Calculated properties

DFT-LDA run on Cd₄S₃Se (I4/mmm), uniaxially strained by -2% along [100] finished: density of states within about 0.2 eV of the Fermi energy = 0.187 states/eV per atom
LDA (VWN) run on Ba₄As₂HBr (R3̄m) finished: harmonic average of the effective mass of holes over crystal directions = 1.526 m0
GGA-PBEsol run on BaZrS3 (C2/m) finished: bulk modulus B = 43 GPa
HSE run on ZrAu₂Al (P6₃/mmc) finished: calculated energy band gap = 0.00 eV
AM05+U run on Ca₂Zn₂Sb₂O (P6₃/mmc) finished: conduction-band effective mass = 0.29 m0
HISS run on As₄Te₃ (R3̄m), at p = 1.5 GPa finished: calculated energy band gap = 0.00 eV
MACE-MPA-0 (machine-learned potential) run on TiPt₅ (Cmmm), lattice parameters set to TiRu₅ values finished: frequency of the lowest Γ-point optical mode (negative values denote imaginary frequencies) = 104.9 cm-1
MS-B86bl run on V₄AuSnC₂ (P6̄m2) finished: density of states within about 0.2 eV of the Fermi energy = 0.649 states/eV per atom
MACE-MPA-0 (machine-learned potential) run on wurtzite indium(III) phosphide (P6₃mc), uniaxially strained by -1.6% along [112̄0] (remark: without LO-TO splitting) finished: highest Γ-point phonon frequency = 319 cm-1 [measured: InP (F-43m): highest zone-centre phonon 304 cm⁻¹ (at room temperature, by Raman scattering, on a single crystal)]
SCAN+rVV10 run on RbY₂TlS₄ (P6̄m2) finished: formation enthalpy = -1.99 eV/atom
GGA-PBEsol run on Ag₂TaAsO₆ (P1̄) (remark: without LO-TO splitting) finished: highest Γ-point phonon frequency = 887 cm-1
Hartree-Fock run on MgCd4S2Se3 (R3m) finished: bulk modulus B = 51 GPa
AM05 run on omega-titanium, uniaxially strained by +1.2% along [11̄00] finished: avg. Fermi velocity vF = 2.151 10⁵ m/s
HSE run on Ta₂FeCoNi₄ (Cmmm) (remark: doubtful: the cell isn't fully relaxed) finished: calculated energy band gap = 0.00 eV
optPBE-vdW run on MoRh (R3̄m) finished: cell volume per atom = 15.0 Å³/atom
r²SCAN run on Sn₅C₂Ge₃ (Cm) finished: density of states within about 0.2 eV of the Fermi energy = 0.067 states/eV per atom